Simulation summary

SnSiO4 (Cmmm) (+1% (010) biaxial strain, out-of-plane dimension fixed) was studied in SevenNet-l3i5 (machine-learned potential) (remark: without LO-TO splitting), where its highest optical phonon frequency at Γ equals 781 1/cm.

1T-SnSe2 (P-3m1) (-2.25% uniaxial strain along [1-100], other dimensions held) was studied in PET-OMat-S+D3(BJ) (machine-learned potential) (remark: without LO-TO splitting), where its highest optical phonon frequency at Γ equals 251 1/cm.

Within SevenNet-l3i5 (machine-learned potential), SrCaRu2O6 (I-42m) (remark: without LO-TO splitting) is found to have a highest optical phonon frequency at Γ of 561 1/cm.

InGaB2N4 (Pm) was studied in MACE-MPA-0 (machine-learned potential) (remark: without LO-TO splitting), where its highest optical phonon frequency at Γ equals 1065 1/cm.

Within PET-OMat-S (machine-learned potential), Y3ScMg4 (Im-3m) (remark: without LO-TO splitting) is found to have a highest optical phonon frequency at Γ of 230 1/cm.

Sb3AgSn (Cm) was studied in PBE (remark: without LO-TO splitting), where its highest optical phonon frequency at Γ equals 123 1/cm.

Within SevenNet-0 (machine-learned potential), brookite titanium(IV) oxide (Pbca) ((100) in-plane biaxial strain of +3%) (remark: without LO-TO splitting) is found to have a highest optical phonon frequency at Γ of 781 1/cm. In experiments on unstrained TiO2 (rutile, P42/mnm), the highest zone-centre phonon is 826 cm⁻¹ (B2g, highest Raman-active mode).

wurtzite aluminium nitride was studied in PBE (remark: without LO-TO splitting), where its highest optical phonon frequency at Γ equals 707 1/cm. When AlN (F-43m) is measured, the highest zone-centre phonon is 646 cm⁻¹ (film, infrared spectroscopic ellipsometry).

WTiSi2 (R-3m) was studied in PET-OMat-S (machine-learned potential) (remark: without LO-TO splitting), where its highest optical phonon frequency at Γ equals 382 1/cm.

NaTaN2 (R-3m) was studied in PBEsol (remark: without LO-TO splitting), where its highest optical phonon frequency at Γ equals 664 1/cm.

Within PET-OMat-S (machine-learned potential), Ta2NbC3 (P-6) (remark: without LO-TO splitting) is found to have a highest optical phonon frequency at Γ of 747 1/cm.

A freestanding sheet of Sb2S3 (diantimony trisulfide) was studied in PBE (remark: without LO-TO splitting), where its highest optical phonon frequency at Γ equals 280 1/cm.

Within MACE-MPA-0 (machine-learned potential), Hf3ZrN4 (C2/m) (remark: without LO-TO splitting) is found to have a highest optical phonon frequency at Γ of 471 1/cm.

Within PBE, cubic columbium carbide ((001) in-plane biaxial strain of +2.4%) (remark: without LO-TO splitting) is found to have a highest optical phonon frequency at Γ of 544 1/cm. Experiment gives unstrained NbC (Fm-3m) a zone-centre TO phonon of 17 THz (zone-centre optical mode, TO and LO not distinguished).

Within PET-MAD-S 1.6 (machine-learned potential), Ge5Si3 (P3m1) ((0001) in-plane biaxial strain of +0.5%) (remark: without LO-TO splitting) is found to have a highest optical phonon frequency at Γ of 401 1/cm.

Within r2SCAN, Li2TaNbO6 (P4/mmm) (remark: without LO-TO splitting) is found to have a highest optical phonon frequency at Γ of 920 1/cm.